Computed values

compound; symmetry; case; method; remark; result; observed
Ni2In-type SnMn2; -; FM; WC; -; magnetic moment 1.90 μB/atom; SnMn2 (P63/mmc): saturation moment per atom 0.9 μB
Mo2PbSrO8; I-4; -; DFT (PBEsol); -; volume 14.6 Å³/atom; -
La6GdSe8; Fm-3m; -1.2% biaxial strain in the (001) plane; PET-OMat-S (machine-learned potential); -; volume 29.3 Å³/atom; -
GaHgCsF6; P312; [11-20]–[1-100] shear strain: +1.5%; hybrid DFT (HSE06); -; "computed smallest direct gap 5.175 eV; energy relative to the unstrained cell 0.131 meV/atom; shear stress 0.140 GPa"; -
Cd2Pb3S5; C2/m; -; SevenNet-l3i5 (machine-learned potential); -; formation energy -0.52 eV/atom; -
ZrPtSe3Te; Pm; uniaxial [001] strain of +1.5%; r²SCAN+rVV10; -; "longest distance from Pt to its first shell of neighbours 2.707 Å; mean transverse strain -0.433 %"; -
CuSrSb2; P4/nmm; -; DFT (r2SCAN); -; formation energy -0.59 eV/atom; -
Sn3VS4Te4; C2; -; DFT (r2SCAN); -; magnetic moment 0.10 μB/atom; -
Pb2NiCoCa; P42/mmc; -; v2-sregTM; -; "density of states within about 0.2 eV of the Fermi level 0.571 states/eV per atom; spin polarisation near the Fermi level 4.45 %; largest spin moment on one atom 1.280 μB"; -
Mo5Fe3; Cmmm; -; DFT (r2SCAN); -; magnetic moment 0.81 μB/atom; -
Mn4Pd5; I4/mmm; -; HSE03; not the ground state; computed band gap 0.00 eV; -
Ni2B; P63/mmc; -; DFT (r2SCAN); -; "elastic constant C33 386.1 GPa; elastic constant C44 77.91 GPa; Poisson's ratio (Hill average) 0.385; longitudinal speed of sound in a polycrystal 6.037 km/s; transverse speed of sound in a polycrystal 2.607 km/s; elastic Debye temperature 420.3 K"; -
InLa2O2; I4/mmm; under biaxial strain of -0.8% in the (001) plane; hybrid DFT (HSE06); -; "density of states within about 0.2 eV of the Fermi level 0.498 states/eV per atom; energy relative to the unstrained cell 1.014 meV/atom; mean in-plane stress, positive in tension -0.932 GPa"; -
Fe3UB2; P6/mmm; under biaxial strain of +1.5% in the (0001) plane; DFT (PBEsol); -; volume 10.5 Å³/atom; unstrained Fe3UB2 (P6/mmm): volume 11.04 Å³/atom (diffraction)
Zn4Hg2SeTe5; P3m1; -; DFT (PBEsol); doubtful; lattice constant c 21.39 Å; -
Sn3Cu7; C2/m; -; DFT (r2SCAN); -; "lattice constant a 14.32 Å; lattice constant b 3.904 Å; lattice constant c 5.445 Å; density 8.944 g/cm³; mean distance to the nearest neighbour 2.657 Å; β of the conventional cell 102.4 °"; -
Mo4N3; C2/m; -; DFT (PBEsol); -; "density of states within about 0.2 eV of the Fermi level 0.380 states/eV per atom; shear modulus (Hill average) 155.8 GPa; Young's modulus (Hill average) 406.4 GPa; Poisson's ratio (Hill average) 0.304; longitudinal speed of sound in a polycrystal 7.636 km/s; transverse speed of sound in a polycrystal 4.049 km/s"; -
Ag2Te2S; C2/m; -; DFT (r2SCAN); -; volume 27.3 Å³/atom; -
MgPb3S2SeTe; I4mm; -; DFT (PBEsol); -; "onset of strong absorption (10 per μm) 1.409 eV; reflectance at 589 nm 49.20 %; refractive index at 589 nm 4.797; extinction coefficient at 589 nm 2.041; refractive index at 193 nm 1.242; extinction coefficient at 193 nm 1.960"; -
Ti5MoCu4; P4/mmm; on the lattice of Ti5MoRu4; hybrid DFT (HSE06); -; computed band gap 0.00 eV; -
CaBa2Sb2; P-3m1; -; DFT (LDA); -; "elastic constant C44 14.84 GPa; Poisson's ratio (Hill average) 0.354; longitudinal speed of sound in a polycrystal 3.052 km/s; transverse speed of sound in a polycrystal 1.450 km/s; elastic Debye temperature 144.3 K"; -
chalcopyrite AgInSe2; I-42d; +1% biaxial strain in the (110) plane; OFR2; -; volume 27.7 Å³/atom; unstrained AgInSe2 (I-42d): volume 27.27 Å³/atom (diffraction)
C12H8AgN5Se3; C2; -; rVV10; -; formation energy 0.12 eV/atom; -
orpiment (As2S3); -; uniaxial [001] strain of -3.6%; r²SCAN+D3(BJ); -; "lattice constant a 4.386 Å; lattice constant b 9.722 Å; lattice constant c 11.74 Å; density 3.465 g/cm³; mean distance to the nearest neighbour 2.258 Å; shortest distance from S to its first shell of neighbours 2.251 Å"; "As2S3 (monoclinic alpha (orpiment), P21/c): a = 4.263, b = 9.606, c = 12.184 Å (300 K, P21/c setting, synchrotron powder XRD, on the paper's own axes); unstrained As2S3 (monoclinic, P21/c): density 3.46 g/cm³ (298 K)"